Calculated properties

Pt10CdIn [Cmmm] was studied in r²SCAN, where its a-axis length equals 4.015 Å, its cell parameter along the b axis equals 12.05 Å, its cell parameter along the c axis equals 7.884 Å, its crystal density equals 18.97 g/cm³, its average nearest-neighbour interatomic distance equals 2.789 Å and its minimum distance from In to its nearest neighbors equals 2.810 Å.
the Nb-Al-Ga compound Nb$_2$AlGa [P2/c, #13] was studied in GGA-PBEsol, where its density of states within about 0.4 eV of the Fermi energy equals 0.356 states/eV per atom.
Ag$_5$SbS$_4$ [C2/m, #12] was studied in r²SCAN, where its crystal density equals 6.510 g/cm³, its average nearest-neighbour interatomic distance equals 2.566 Å, its a-axis length equals 16.05 Å, its cell parameter along the b axis equals 3.919 Å, its cell parameter along the c axis equals 6.581 Å and its ∠(a, c) of the conventional cell equals 103.4 deg. Measurements on Ag5SbS4 (stephanite, Cmc21) find a density of 6.25 g/cm³ (specific gravity of mineral).
Within r²SCAN, La$_2$Cu$_2$O$_5$ (lanthanum copper oxide) [Pbam, #55] is found to have an a-axis length of 5.442 Å, a cell parameter along the b axis of 10.49 Å, a cell parameter along the c axis of 3.897 Å, a crystal density of 7.242 g/cm³ and an average nearest-neighbour interatomic distance of 2.037 Å. As measured, it has a = 5.546, b = 10.472, c = 3.88 Å (296 K, diffraction, on the paper's own axes).
U$_2$CoS$_5$ (uranium cobalt sulfide) [C2/c, #15] was studied in PBEsol+SOC (remark: doubtful), where its density of states within about 0.4 eV of the Fermi energy equals 1.436 states/eV per atom, its max. atomic spin moment m$_s$ equals 1.099 Bohr magnetons and its largest magnitude of the atomic orbital moment μ$_L$ equals 1.205 Bohr magnetons.
Within rVV10, carbon disulphide [Pnma, #62] (at 0.5 GPa) (remark: without LO-TO splitting) is found to have a highest-frequency Γ mode without LO–TO splitting of 1500 1/cm. Experiment gives CS2 (Cmce) at ambient pressure a highest zone-centre phonon of 1530 cm⁻¹ (ATR infrared).
the Sr-Ag-Tl compound Sr$_2$AgTl [P2$_1$/m, #11] was studied in HSE, where its V/N equals 35 Å³ per atom.
Within GGA-PBEsol, iron [Fm-3m, #225] (remark: doubtful) is found to have a net magnetization of 0.4 μB per atom. Experimentally, Fe (phase not stated) has a saturation moment per atom of 2.22 μB (bulk crystalline).